Calculated properties

When Cd2Si2AsP3 (P-4) is calculated with r2SCAN+rVV10, the bulk elastic modulus is 81 GPa.
When AgPb27Ti2O33 (P1) is calculated with r2SCAN+rVV10, the enthalpy of formation is -1.36 eV/atom.
When tetragonal NiGeTeO6 (P42nm, no. 102) is calculated with r2SCAN+U+rVV10, the net spin moment is 0.00 μ_B/atom.
When Sr8Pd23RuO32 (I-4m2) is calculated with r2SCAN meta-GGA, the bulk elastic modulus is 167 GPa.
We ran r2SCAN meta-GGA on orthorhombic HfNb2Mo (Immm, no. 71) and found that its V/N is 18.2 Å3/atom.
We ran r2SCAN meta-GGA on orthorhombic ZnAlON (Pmc21, no. 26) and found that its density ρ is 4.61 g/cm^3, its ΔE vs. competing phases is -10 meV/atom and its cohesive energy E_c is 4.87 eV/atom.
We ran r2SCAN meta-GGA on Nb2SnB (P63/mmc) and found that its density ρ is 7.97 g/cm^3, its ΔE vs. competing phases is 29 meV/atom, its cohesive energy E_c is 6.06 eV/atom and its electronic DOS g(E_F) is 0.50 per eV per atom.
When an orthorhombic BaZnOSe(130) slab (Cmcm, no. 63) is calculated with r2SCAN meta-GGA, the surface energy is 0.51 J/m².
We ran r2SCAN+rVV10 on monoclinic Ce2(CN2)3 (C2/m, no. 12) (remark: the magnetic order is undecided) and found that its maximum on-site magnetic moment is 0.94 μB and its saturation magnetization is 0.00 T.
We ran HSE06 hybrid DFT on LaMgAl3O7 (Cmm2) and found that its calculated band-gap energy is 5.55 eV.
When rhombohedral Ti12Ga8N3 (R32, no. 155) (treated as non-magnetic) is calculated with r2SCAN meta-GGA, the enthalpy of formation is -0.87 eV/atom.
When CoPt3 (Pm-3m) is calculated with r2SCAN+rVV10, the maximum on-site magnetic moment is 2.28 μB, the saturation magnetization is 0.62 T, the unsigned degree of spin polarisation at E_F is 9 % and the energy change from FM to the most stable non-FM ordering is 45 meV per magnetic atom. Experiment gives it an ordered moment of 1.64 μB (for Co, polarized neutron diffraction) and a saturation magnetisation of 0.377 T.
We ran r2SCAN meta-GGA on Mg6MnO8 (Fm-3m) and found that its V/N is 9.8 Å3/atom.
When a neutral Rh monovacancy (V_{Rh}) in monoclinic Cr3Rh7 (C2/m, no. 12) is calculated with r2SCAN meta-GGA, the total magnetic moment difference (cell with one vacancy minus perfect cell) is 0.61 μB.
We ran HSE06 hybrid DFT on monoclinic Sr2AuP (P21/m, no. 11) and found that its calculated smallest direct band-gap energy E_g,dir is 1.27 eV and its calculated band gap with SOC is 1.21 eV.
When orthorhombic La3Co2TlSn6 (Cmmm, no. 65) is calculated with r2SCAN+rVV10, the enthalpy of formation is -0.56 eV/atom.